Computed values

Calculations on the Hf₆C₅ (110) surface [C2/m] (14.0 Å film) with DFT (PBEsol) yield a work function Φ of 2.91 eV.

With r2SCAN meta-GGA, we obtain for the KFe₂As₂ (101) surface [I4/mmm] (7.1 Å film) (remark: doubtful) a work function Φ of 3.80 eV.

Calculations on an isolated sheet of C₂P₂Te with r2SCAN meta-GGA yield a work function Φ of 5.29 eV.

With rev-vdW-DF2, we obtain for a thin (110)-oriented layer of IrAl (about 11 Å thick, with Pt for the outermost Al) a work function Φ of 5.89 eV.

Calculations on the B2 NiAl (110) surface (10.1 Å film) with DFT (PBEsol) yield a work function Φ of 4.84 eV. In the lab, it shows a work function of 4.81 eV (CsCl structure (B2), (110) face, photoemission low-energy cutoff).

With DFT (PBEsol), we obtain for the GeSn₂N₄ (010) surface [P2₁/m] (5.0 Å film) a work function Φ of 5.70 eV.

Calculations on a thin (112̄0)-oriented layer of TaN (about 10 Å thick, with Mo for the outermost Ta) with DFT (PBE) yield a work function Φ of 4.44 eV.

Calculations on the (010) surface of Ti2SiGe [C2/m] (3.7 Å film) with DFT-LDA yield a work function Φ of 3.78 eV.

Calculations on an isolated sheet of rhombohedral graphite (C) [R3̄m] (1 layer) with MS2 (remark: doubtful) yield a work function Φ of 4.03 eV. Experiment gives C (graphene, P63/mmc) a work function of 4.6 eV (monolayer).

With DFT (PBEsol), we obtain for the L10 NiFe (110) surface (5.3 Å film) a work function Φ of 4.76 eV.

Calculations on the LaY₂ (112̄0) surface [P6̄m2] (7.2 Å film) with DFT (PBEsol) yield a work function Φ of 2.94 eV.

With r2SCAN meta-GGA, we obtain for the (110) surface of L10 PdAu [P4/mmm] (6.0 Å film) a work function Φ of 5.32 eV.